Simulation summary

Crystal & Space group & Case & Functional & Remark & Result & measured \\
\hline
h-BN & P63/mmc & +1% uniaxial strain along [1-100] & r²SCAN+rVV10 & doubtful & harmonic mean of the directional hole effective masses 0.977 mₑ & - \\
orthorhombic ordered Mg0.25Cd0.75S & Amm2 & - & DFT (PBE) & - & low-frequency dielectric constant 9.1 & - \\
monoclinic Ni3PdGe2Si2 & Pm & -1.5% biaxial strain in the (010) plane & MACE-MPA-0 (machine-learned potential) & - & E(ε) − E(0) 2.171 meV/atom; average in-plane normal stress (+ tensile, − compressive) -1.685 GPa & - \\
YAlInN3 & P3m1 & - & r²SCAN+rVV10 & without LO-TO splitting & highest phonon wavenumber at q = 0 (without LO–TO splitting) 654 cm-1 & - \\
MgGeN2 & P3m1 & - & DFT (PBE) & - & polycrystalline shear modulus in the Voigt-Reuss-Hill approximation 69.71 GPa; E_VRH 176.8 GPa; elastic constant C11 234.7 GPa; elastic constant C12 88.47 GPa; elastic constant C13 58.95 GPa; elastic constant C33 262.8 GPa & - \\
tetragonal Pd3Co2Si10 & I4/mmm & +1.6% biaxial strain in the (001) plane & AM05 & - & calculated band gap 0.00 eV & - \\
cubic ZrS2 & Fm-3m & - & DFT (PBEsol) & doubtful & electronic DOS in a window of about ±0.2 eV centered on the Fermi energy 0.216 states/eV per atom & - \\
rhombohedral MgPbSe2 & R-3m & - & SevenNet-0 (machine-learned potential) & - & average volume per atom 25.3 Å³/atom & - \\
Ca2NH & P-3m1 & -1% uniaxial strain along [0001] & PBE0 & - & calculated band gap 3.25 eV & - \\
monoclinic ordered Sn1.5Ge0.5SiN4 & Pm & -2% uniaxial strain along [001] & HSE06@PBE & - & calculated E_g (direct) 2.375 eV & - \\
pyrochlore Ta2Sn2O7 & - & - & DFT (PBEsol) & - & crystal density 7.919 g/cm³; average nearest-neighbor distance 2.074 Å; cell parameter a 10.61 Å; mean bond length between the Sn site and its 2 nearest neighbours 2.296 Å & density 8.33 g/cm³ (sukulaite, synthetic), a = 10.47 Å (diffraction) \\
rhombohedral ordered CdSe0.2Te0.8 & R3m & - & MACE-MPA-0 (machine-learned potential) & - & softest optical mode frequency at q = 0 (negative if unstable) 19.76 cm-1 & - \\
AlB3N2P2 & - & two-dimensional structure, +3% biaxial strain in its plane & DFT (PBEsol) & - & average nearest-neighbor distance 1.635 Å; thickness between the outermost atoms 3.229 Å; shortest B nearest-neighbour distance 1.393 Å; first-shell B bond distance (max.) 1.750 Å & - \\
trigonal Al2Nb3Hf3C4 & P3m1 & at 8 GPa & r2SCAN meta-GGA & - & average volume per atom 13.7 Å³/atom & - \\
Sr2RuTiO6 & P4/mmm & +1.6% biaxial strain in the (001) plane & MACE-MPA-0 (machine-learned potential) & - & average volume per atom 12.7 Å³/atom & - \\
monoclinic ordered GaP0.75As0.25 & Cm & - & DFT (PBEsol) & - & enthalpy of formation -0.38 eV/atom & - \\
rhombohedral RuLaBa2O6 & R-3 & at 10 GPa & DFT (PBEsol) & - & largest on-site spin moment 1.857 Bohr magnetons & RuLaBa2O6 (P-1) at ambient pressure: ordered moment 1.96 μB (powder, for Ru, neutron diffraction) \\
tetragonal NiTiSi2 & P4/mmm & -2% biaxial strain in the (001) plane & DFT (PBEsol) & - & electronic DOS in a window of about ±0.2 eV centered on the Fermi energy 0.500 states/eV per atom; average Fermi velocity 4.185 10⁵ m/s; E(ε) − E(0) 10.49 meV/atom; average in-plane normal stress (+ tensile, − compressive) -6.375 GPa & - \\
MgHfSi2O7 & C2 & - & DFT (PBE) & - & mean bond length between the Hf site and its 6 nearest neighbours 2.100 Å & - \\
bayerite (H3AlO3) & - & - & PBE+D3(BJ) & doubtful & harmonic mean of the directional hole effective masses 1.701 mₑ & - \\
NbW2ReTe8 & Pmm2 & - & rev-vdW-DF2 & doubtful & harmonic mean of the directional hole effective masses 1.763 mₑ & - \\
tetragonal ordered NaMnAs0.5P0.5 & P4mm & - & DFT (PBE) & not the ground state & magnetization M 0.53 Bohr magnetons per atom & - \\
ZrTi3Si4 & Pmm2 & - & MACE-MPA-0 (machine-learned potential) & - & average volume per atom 15.6 Å³/atom & - \\
rhombohedral AlScO3 & R3c & - & r2SCAN meta-GGA & without LO-TO splitting & highest phonon wavenumber at q = 0 (without LO–TO splitting) 719 cm-1 & - \\
trigonal PbSiCSn & P3m1 & - & r²SCAN+rVV10+SOC & - & electronic DOS in a window of about ±0.4 eV centered on the Fermi energy 0.324 states/eV per atom & - \\
orthorhombic SiC & Imm2 & - & DFT (PBE) & - & crystal density 3.094 g/cm³; average nearest-neighbor distance 1.817 Å; cell parameter a 2.917 Å; b-axis length 3.115 Å; c-axis length 14.21 Å; mean bond length between the C site and its 4 nearest neighbours 1.827 Å & SiC (6H, P63mc): density 3.21 g/cm³ (calculated from cell, X-ray) \\
hexagonal Co6MoAl & P-6m2 & -1.6% biaxial strain in the (11-20) plane & DFT (PBE) & - & magnetization M 0.59 Bohr magnetons per atom & - \\
monoclinic VInP2Cl2 & Pm & +1% biaxial strain in the (100) plane, other dimensions held & rev-vdW-DF2 & - & average nearest-neighbor distance 2.448 Å; shortest Cl nearest-neighbour distance 2.349 Å; first-shell Cl bond distance (max.) 2.528 Å & - \\
tetragonal SnTi2PbO6 & P4mm & - & DFT (PBEsol) & - & average volume per atom 13.0 Å³/atom & - \\
bcc Fe & - & - & DFT (PBE) & doubtful & crystal density 8.062 g/cm³ & density 7.86 g/cm³ (bc cubic, 293 K) \\
orthorhombic NbTi2VSi8 & Amm2 & - & PET-OMAD-S (machine-learned potential) & - & bulk modulus 144 GPa & - \\
trigonal In3AgNi & P3m1 & +0.5% biaxial strain in the (10-10) plane & DFT (PBE) & - & electronic DOS in a window of about ±0.2 eV centered on the Fermi energy 0.292 states/eV per atom; E(ε) − E(0) 0.344 meV/atom; average in-plane normal stress (+ tensile, − compressive) 0.538 GPa & - \\